Calculated properties

Calculations on MgCu2SiS4 [#121] ((001) biaxial strain, ε = +0.75%) with HSE06 hybrid DFT yield a computed band gap of 2.9 eV. Measurements on unstrained MgCu2SiS4 (Pmn21) find a band gap of 3.2 eV (powder, UV/Vis/NIR diffuse reflectance).
Calculations on Cd3Zn5S5Se3 [P3m1] (on the lattice of Mg3Zn5S5Se3) with HSE06 hybrid DFT yield a computed band gap of 2.3 eV.
With HSE06 hybrid DFT, we obtain for the Mg-Au-Zn-Al compound MgAu2ZnAl [#156] a computed band gap of 0.0 eV.
Calculations on Rb2La2SSe3 [P3m1] (on the lattice of Cs2La2SSe3) with DD-r2SCANH yield a computed band gap of 3.8 eV.